DFT results

CaMn2Sb2 (P-3m1), -0.8% (0001) biaxial strain by DFT-PBEsol => a 4.321 angstrom, unit-cell edge length c 7.421 angstrom, density 5.445 g/cc, ⟨dNN⟩ 2.701 angstrom, minimum distance from Sb to its nearest neighbors 2.590 angstrom, distance from Sb to its farthest first-shell neighbor 2.687 angstrom [measured: unstrained CaMn2Sb2 (P-3m1): a = 4.536, c = 7.493 Å (single crystal, single-crystal XRD)]
half-Heusler YNiBi by hybrid DFT (HSE06) => theoretical min. direct gap 1.455 eV
calcite-type indium borate (R-3c) by MACE-MPA-0 (machine-learned potential) => ΔEf -2.21 eV/atom
CrFeAl2Ge2 (P-4m2), +1% (100) biaxial strain by DFT-PBEsol => cell volume per atom 14.7 Å3/atom
Ba2CaNb3O9 (Cmmm), -1% uniaxial deformation along [100] by PET-OMAD-S (machine-learned potential) => elastic strain energy 0.842 meV/atom, applied uniaxial stress (σ > 0 for tension) -1.972 GPa
MoN (I4/mmm) by optB88-vdW => cell volume per atom 11.8 Å3/atom [measured: MoN (P63mc): volume 10.01 Å³/atom (diffraction)]
rock-salt tin monosulfide (Fm-3m) by DFT-PBEsol => density 5.281 g/cc, ⟨dNN⟩ 2.873 angstrom, a 5.745 angstrom, mean bond length between the S site and its 6 nearest neighbours 2.873 angstrom [measured: a = 5.8 Å (NaCl type, 298 K); SnS (orthorhombic, Pnma): density 5.08 g/cm³]
RbFeSe2O8 (P321) by DFT (r2SCAN) => largest atomic spin magnetic moment 4.170 Bohr magnetons